Simulation summary

With PET-MAD-S 1.6+D3(BJ) (machine-learned potential), we obtain for cubic SnO₂ [Pa-3] a longitudinal speed of sound in a polycrystal of 7.144 km/s, a transverse speed of sound in a polycrystal of 3.950 km/s and an elastic Debye temperature of 589.8 K. As measured, SnO2 (P42/mnm) has a transverse speed of sound of 3.809 km/s (single crystal, Voigt-Reuss-Hill average of ultrasonic elastic constants) and a Debye temperature of 570 K. As measured, SnO2 (rutile, P42/mnm) has a longitudinal speed of sound of 6.91 km/s (polycrystal).

With GGA-PBEsol, we obtain for Pd3Ru [Pm-3m] a longitudinal speed of sound in a polycrystal of 5.478 km/s, a transverse speed of sound in a polycrystal of 2.827 km/s and an elastic Debye temperature of 389.1 K.